compound	space group	system	functional	remark	result	experiment
CdSiP2	I-42d	-	revPBE	-	single-crystal elastic constant C33 95.4 GPa; single-crystal elastic constant C44 51.9 GPa; single-crystal elastic constant C66 48.1 GPa	-
B20 PtAl	P213	-	BLYP	-	formation energy per atom -1.1 eV atom⁻¹	formation enthalpy = -47.95 kcal/mol (298 K)
Zn<sub>3</sub>In<sub>2</sub>S<sub>6</sub>	P3m1, no. 156	-	r2SCANh	-	a 3.876 angstrom; length of lattice vector c 18.196 angstrom	a = 3.87, c = 18.9 Å (X-ray diffraction)
orthorhombic YTiO<sub>3</sub>	-	-	HSE06	the highest polar mode's	transverse optical phonon frequency at the Γ point 560 cm-1	-
NaCl-type GdN	-	-	r2SCAN+rVV10	-	magnetic moment per atom 3.5 μB/atom	saturation moment per atom = 3.3 μB (0 K)
rock-salt BaO	Fm-3m	-	r2SCAN0	-	computed energy gap 4.2 eV	band gap = 3.9 eV
cubic Y<sub>2</sub>O<sub>3</sub>	Ia-3, no. 206	r2SCAN-optimized structure	G0W0 from r2SCAN	-	computed energy gap 6.2 eV	band gap = 5.6 eV (cubic)
KOs2O6	Fd-3m	-	PBE+D3	-	spin moment per Os atom 0.00 Bohr magnetons	-
half-Heusler TiNiSn	-	-	vdW-DF2	-	computed energy gap 0.4 eV	-
Ni<sub>2</sub>Si	Pnma, no. 62	-	PBEsol	-	average volume per atom 11 Å³/atom	volume = 10.87 Å³/atom (diffraction)
alpha-NbO2	I41/a	-	r2SCAN	-	cohesion energy 6.81 eV atom⁻¹	cohesive energy = 6.9272 eV per atom (tetragonal, 0 K)
YAg<sub>2</sub>	I4/mmm, no. 139	-	revPBE	-	formation energy per atom -0.3 eV atom⁻¹	formation enthalpy = -79.8 kJ/mol (high-temperature direct synthesis calorimetry)
C14 TiCr2	P63/mmc	-	OFR2	-	average volume per atom 13 Å³/atom	volume = 14.05 Å³/atom (diffraction)
Ba<sub>2</sub>GdInSe<sub>5</sub>	Cmc2<sub>1</sub>, no. 36	-	r2SCAN+D4	-	spin moment per Gd atom 6.98 Bohr magnetons	-
2H-SnS<sub>2</sub>	P-3m1, no. 164	structure relaxed with r2SCAN+rVV10	HLE17	-	computed energy gap 1.8 eV	band gap = 2.34 eV (indirect absorption edge at 5-300 K)
hexagonal YInO<sub>3</sub>	P6<sub>3</sub>cm, no. 185	-	PBEsol	-	computed energy gap 2.1 eV	band gap = 3.8 eV (powder, diffuse reflectance edge)
rhombohedral Bi2Se3	R-3m	-	rVV10	-	longitudinal sound velocity 3.02 km/s; shear wave velocity 1.72 km/s; Debye temperature θ<sub>D</sub> 177 K	Debye temperature = 182 K (calorimetric, low-temperature specific heat)
B1 LiBr	-	-	HSE06	-	high-frequency dielectric constant 3.24	electronic permittivity = 3.2 (from n squared)
orthorhombic ZnSiN2	Pna21	-	vdW-DF3-opt2	-	computed energy gap 3.4 eV	-
monoclinic Ga<sub>2</sub>S<sub>3</sub>	Cc, no. 9	-	r2SCAN+D3	-	average volume per atom 21 Å³/atom	volume = 21.34 Å³/atom (294 K, diffraction)
RuIn<sub>3</sub>	P4<sub>2</sub>/mnm, no. 136	-	r2SCANh	-	average volume per atom 22 Å³/atom	-
Na2Ti3O7	P21/m	on the r2SCAN structure	PBEsol+DMFT at 600 K, paramagnetic	-	computed energy gap 4.3 eV	optical gap = 3.7 eV (pristine, undoped, UV-vis diffuse reflectance)
stannite Cu<sub>2</sub>ZnSnSe<sub>4</sub>	-	-	RPBE	-	average volume per atom 25 Å³/atom	volume = 22.93 Å³/atom (diffraction)
Cs2CrO4	Pnma	-	optB86b-vdW	-	computed E<sub>g</sub>^dir 3.13 eV	-